DFT results

r²SCAN+D4 gives ErCl<sub>3</sub> (space group No. 12) (remark: 4f levels left out) a calculated energy band gap of 5.3 eV.
MS2 predicts that NaCl has a cell volume per atom of 22 A^3/atom. Experimentally, it has a volume of 22.19 Å³/atom (diffraction).